DFT results

| compound | symmetry | system | theory | remark | result | observed |
|---|---|---|---|---|---|---|
| HfCl4 | P2/c | - | SevenNet-l3i5+D3(BJ) (machine-learned potential) | - | average volume per atom 27.3 Å3/atom | volume 27.35 Å³/atom (diffraction) |
| AlInPCl | R3m, #160 | lattice parameters set to AuAlPCl values | DFT (LDA) | - | electronic DOS in a window of about ±0.2 eV centered on the Fermi energy 0.131 states/eV per atom | - |
| NbNaN₂ | R3̄m, #166 | +2% [11̄00] uniaxial strain | PBE0@PBE | - | calculated E_gap 2.69 eV | - |
| VBiS₄ | P6̄m2, #187 | - | PBE+D3(BJ) | - | electronic DOS in a window of about ±0.2 eV centered on the Fermi energy 0.674 states/eV per atom; near-E_F spin polarization -21.04 %; largest local magnetic moment (spin contribution) 0.826 μB | - |
| Sn₄Ni₅Co₃Ti₄ | P4̄3m, #215 | - | DFT (LDA) | doubtful: the average over energy may be far from the value at the Fermi level itself, and can even change the other way | electronic DOS in a window of about ±0.4 eV centered on the Fermi energy 0.893 states/eV per atom | - |
| ordered Mg₀.₂₅Cd₀.₂₅Zn₀.₅O | P3m1, #156 | - | MACE-MPA-0 (machine-learned potential) | - | E_form -1.73 eV atom⁻¹ | - |
| Ge₂GaSb₃Te₄Se₄ | Cm, #8 | - | DFT-PBEsol | - | electronic DOS in a window of about ±0.4 eV centered on the Fermi energy 0.314 states/eV per atom | - |
| NiPt₂Co₂Fe₅ | P4/mmm, #123 | +1% [110] uniaxial strain | DFT-PBEsol | - | average lateral strain -0.325 % | - |
| GeSb2Se2Te2 | - | sheet | HSE06@PBE | doubtful | conduction band minimum below the vacuum level 5.30 eV | - |
| D023 Al₃Zr | I4/mmm, #139 | pressurized to 7.5 GPa | DFT (LDA) | - | average volume per atom 15.7 Å3/atom | Al3Zr (I4/mmm) at ambient pressure: volume 17.28 Å³/atom (diffraction) |
| ε-InSe | P6̄m2, #187 | -0.8% (0001) biaxial strain | RPBE+D3 | - | strain energy per atom 0.922 meV/atom; average of the two in-plane principal stresses (tension taken as positive) -0.586 GPa | - |
| InBr | Cmcm | - | DFT (LDA) | - | calculated E_gap 0.68 eV | band gap 2.13 eV (an indirect exciton gap, at 2 K, by wavelength-modulated absorption, on a single crystal) |